| Crystal | Symmetry | Theory | Remark | Formation enthalpy [eV per atom] | experiment |
|---|---|---|---|---|---|
| trigonal HgZn3S3Se | P3m1 | PET-OMat-S (machine-learned potential) | - | -0.6 | - |
| beta-Pt2Si | - | DFT-r2SCAN | doubtful: it includes the strain energy of another functional's geometry | -0.6 | Pt2Si (I4/mmm): formation enthalpy = -190 kJ/mol (298.15 K, calorimetry) |
| Pb2ZrNbO6 | P4/mmm | DFT-r2SCAN | doubtful: it includes the strain energy of another functional's geometry | -2.5 | - |
| AlB3N4 | Imm2 | DFT (LDA) | doubtful: it includes the strain energy of another functional's geometry | -1.1 | - |
| hexagonal TaNb5C6 | P-6m2 | PET-OMAD-S (machine-learned potential) | - | -0.3 | - |
| NaCo4BiO7 | Cmc21 | PBE+U | - | -1.4 | - |
| monoclinic Zn2VAsO7 | C2/m | LAK | doubtful: it includes the strain energy of another functional's geometry | -2.0 | - |
| tetragonal GeSb2Te4 | I-4m2 | DFT-PBE | doubtful: it includes the strain energy of another functional's geometry | 0.0 | GeSb2Te4 (layered tetradymite-like, R-3m): formation enthalpy = -79.14 kJ/mol, or -0.1172 eV/atom (298 K, silver-saturated, extrapolated from 455-505 K, EMF of galvanic cells) |
| hexagonal LiSrP | P-62m | DFT-PBEsol | - | -1.0 | - |
| rhombohedral InAlO3 | R32 | DFT (LDA) | - | -2.6 | - |
| tetragonal NiRu | P4/mmm | DFT-PBEsol | - | 0.2 | - |
| rhombohedral Mg5S2Se2Te | R3m | DFT-PBE | - | -1.2 | - |
| trigonal SnGe | P3m1 | DFT (LDA) | - | 0.1 | - |
| BeAu4Se6 | R-3m | DFT-PBE | - | -0.1 | - |
| trigonal TiSnS3Se | P3m1 | PET-OMat-S+D3(BJ) (machine-learned potential) | - | -0.9 | - |
| MnZnTe2 | P-3m1 | DFT-r2SCAN | not the ground state; doubtful: it includes the strain energy of another functional's geometry | -0.3 | - |
| monoclinic Sn2LaNbO6 | C2/m | AM05 | - | -2.2 | - |
| SiGe | Imm2 | rSCAN | - | 0.0 | - |
| orthorhombic Zr4CN3 | Pmmm | DFT-PBE | doubtful: it includes the strain energy of another functional's geometry | -1.6 | - |
| rhombohedral C5Si9 | R3m | MACE-MPA-0 (machine-learned potential) | - | 0.1 | - |
| trigonal NiCuAl | P3m1 | PET-OMat-S (machine-learned potential) | - | -0.2 | - |
| monoclinic PdRu3Ge2Si2 | Pm | DFT-PBE | - | -0.4 | - |
| WMoSe4 | P-6m2 | DFT-PBE | doubtful: it includes the strain energy of another functional's geometry | -0.6 | - |
| rhombohedral Ca3PtVO6 | R-3c | PBE+U | - | -2.5 | - |
| monoclinic Hg5Zn3S4Se4 | Cm | revTPSS | doubtful: it includes the strain energy of another functional's geometry | -0.3 | - |
| hexagonal RuSi | P6_3/mmc | PET-OMAD-S (machine-learned potential) | - | -0.4 | RuSi (phase not stated): formation enthalpy = -15.9 kcal/mol (298 K) |
| tetragonal HfRuMoN3 | I4mm | DFT-PBEsol | doubtful | -0.6 | - |
| Sr2HfZrO6 | Amm2 | WC | - | -3.5 | - |
| rhombohedral InBPSb | R3m | PET-OMat-S (machine-learned potential) | - | 0.1 | - |
| MgCdSnO3 | P4mm | DFT (LDA) | doubtful: it includes the strain energy of another functional's geometry | -1.4 | - |
| rock-salt SnAs | Fm-3m | DFT-r2SCAN | - | -0.1 | - |
| Sn5ZnO6 | Pm | r2SCAN+D3(BJ) | - | -1.4 | - |